Computed values

compound, symmetry, case, functional, remark, ΔE_f [eV atom⁻¹], experimental value
rhombohedral KNbO3, R3m, started as R3c, MACE-MPA-0 (machine-learned potential), -, -2.60, "KNbO3 (orthorhombic perovskite, Amm2): formation enthalpy = -1336 kJ/mol (powder, 298 K, oxide melt solution calorimetry with thermochemical cycle)"
orthorhombic InAlPAs, Pmm2, -, PW91, doubtful: it includes the strain energy of another functional's geometry, -0.41, -
rhombohedral ordered Hg₀.₂Cd₀.₈S, R3m, -, r²SCAN+rVV10, doubtful: it includes the strain energy of another functional's geometry, -0.69, -
monoclinic LiAgTaNbO₆, C2, -, DFT-PBE, -, -2.27, -